According to r2SCAN, Ba2Sb2O7 in Imma has a static relative permittivity of 15.4.
According to HISS, Pt2AsTe in P-6m2 has an electronic density of states near the Fermi level (within about 0.2 eV) of 0.461 states/eV per atom and an average band velocity magnitude at E_F of 6.749 10⁵ m/s.
At the r2SCAN level, hexagonal tungsten disilicide shows an a of 4.580 Å, a c of 6.609 Å, a density ρ of 9.960 g/cm3, an average nearest-neighbor distance of 2.563 Å, a shortest W–neighbor distance in the first coordination shell of 2.576 Å and a largest W–ligand distance in the first coordination shell of 2.669 Å. Experiment gives it a = 4.614, c = 6.414 Å (hexagonal) and a density of 10.12 g/cm³ (CrSi2 type (C40), X-ray density).
According to PBEsol, CaRuNiSi2 in I-4m2 has an electronic density of states near the Fermi level (within about 0.2 eV) of 0.373 states/eV per atom, a G_Hill of 79.56 GPa, a Hill Young's modulus E_H of 197.6 GPa, an elastic constant C11 of 227.5 GPa, an elastic constant C12 of 97.08 GPa and an elastic constant C13 of 77.31 GPa.
According to r2SCAN+rVV10, K4Na2AsSb in P-6m2 has an electron band mass of 0.15 m_e.
According to r2SCAN, Ca2BeSbBi in Cmc2_1 has a formation energy from the elements of -0.75 eV atom⁻¹.
According to HSE06+D3(BJ), BiRhI6 in C2 (-2.25% uniaxial strain along [100], other dimensions held) (remark: doubtful: the k-points may have missed a band edge, or a crossing of bands) has a calculated bandgap energy of 1.70 eV.
According to rMS-RPBEl, ScBiS2 in C2/c has an electronic density of states near the Fermi level (within about 0.2 eV) of 0.122 states/eV per atom.
According to PBEsol, AlSiP in Cm (remark: doubtful) has an average high-frequency dielectric constant of 10.19 and a long-wavelength index of refraction (isotropic average) of 3.192.
According to PET-OMat-S (machine-learned potential), CoNiCu4 in P2/m has a Γ-point frequency of the computational cell's topmost phonon branch of 268.9 cm^-1 and a NiCu2–CoCu2 mixing energy (P-3m1 endmembers as reference) of 11.89 meV atom⁻¹.
At the SevenNet-l3i5 (machine-learned potential) level, TaCoGe in P4/nmm ([001] axis strained uniaxially by +1.5%) shows an average volume per atom of 14.5 Å^3/atom.
At the PBEsol level, SrPdAuSi2 in I-4m2 ([110] axis strained uniaxially by +1.2%) (remark: without LO-TO splitting) shows a highest Γ-point phonon frequency of 353 cm^-1.
At the LDA level, AlGa2N3 in Imm2 shows a calculated direct band gap of 2.765 eV. Measurements on AlGa2N3 (alloy, P63mc) find a band gap of 4.09 eV (film, photoluminescence peak).
According to r2SCAN, ScGe2TaO6 in Amm2 has a bulk elastic modulus of 107 GPa.
According to HSE06, V5W3 in Cmmm (fixed Ta5W3 cell) has a calculated bandgap energy of 0.00 eV.
At the HSE06 level, Ga3AlN2As2 in Cm shows an average volume per atom of 16.4 Å^3/atom.
At the r2SCAN level, Al3B3As4Sb2 in P3m1 (-1.5% biaxial strain in the (0001) plane) shows a strain along the (0001) plane normal of 0.564 %.
According to LDA, VPt in P4/mmm ((100)-plane biaxial strain: +4.5%, cell clamped out of plane) has a lowest optical phonon frequency at Γ (imaginary shown as negative) of 127.8 cm^-1.
According to r2SCAN, NbTiGe2 in P2/m has an electrical resistivity at 300 K of 34.0 μΩ-cm.
At the LMBJ level, wurtz-stannite copper zinc silicon sulfide ([001] axis strained uniaxially by +2.25%) shows a calculated direct band gap of 2.086 eV. Experimentally, unstrained Cu2ZnSiS4 (wurtz-stannite, Pmn21) has a smallest direct gap of 3.32 eV (300 K).
According to SevenNet-0 (machine-learned potential), Zn4CuGaAs in P4/mmm has an elastic constant C11 of 80.57 GPa, an elastic constant C12 of 50.38 GPa, an elastic constant C13 of 53.52 GPa, an elastic constant C33 of 89.18 GPa and an elastic constant C44 of -7.73 GPa.
At the HSE06 level, 8H-zinc sulphide in P6_3mc (-3.6% isotropic strain within the (10-10) plane) shows a calculated direct band gap of 3.352 eV, a strain energy E_s of 22.45 meV atom⁻¹ and a mean in-plane stress σ_∥ (positive = tensile) of -5.093 GPa. Experimentally, unstrained ZnS (8H, P63mc) has a band gap of 3.83 eV.
At the HSE06+D3(BJ) level, PtSe2Cl6 in P-1 shows a calculated direct band gap of 2.988 eV.
According to HISS, alpha-SnS in Pnma (+1% uniaxial strain along [001]) has a calculated direct band gap of 1.971 eV. When unstrained SnS (orthorhombic, Pnma) is measured, the smallest direct gap is 1.3 eV (bulk).
According to r2SCAN, CuScCl4 in I-4 (fixed CuInCl4 cell) has an average nearest-neighbor distance of 2.317 Å and an average distance from the Sc site to its 4 nearest neighbors of 2.361 Å.
According to PBEsol, NaSr2AcTe2Se2 in P2/m ([010] axis strained uniaxially by +2%) (remark: doubtful) has a static relative permittivity of 15.1.
At the PBEsol level, Ba2CaB2Se4S2 in P-1 shows a hole conductivity effective mass (directional harmonic mean) of 0.580 m_e, a G_Hill of 15.18 GPa, a Hill Young's modulus E_H of 40.31 GPa, a Γ-point frequency of the computational cell's topmost phonon branch of 825.5 cm^-1, a Ba2CaB2S6–Ba2CaB2Se6 mixing energy (C2/m endmembers as reference) of 0.650 meV atom⁻¹ and a Poisson's ratio (Hill) of 0.328.
According to HSE06+D3(BJ), BiSb3Te4Br4 in Cm has a bulk elastic modulus of 23 GPa.
According to HSE06, La3Y2Ta2O12 in Cm has an average volume per atom of 14.6 Å^3/atom.
According to rigid-ion Morse (force field), ilmenite-type magnesium metasilicate ([0001] axis strained uniaxially by +3%) has a strain energy E_s of 8.246 meV atom⁻¹ and a uniaxial normal stress (compression negative) of 9.425 GPa.
According to PBEsol, InTaO4 (indium tantalate) in I4_1/a has an average volume per atom of 11.4 Å^3/atom. When InTaO4 (P2/c) is measured, the volume is 11.98 Å³/atom (diffraction).
According to PBEsol, Sn2CGe in I-42d has an average volume per atom of 21.3 Å^3/atom.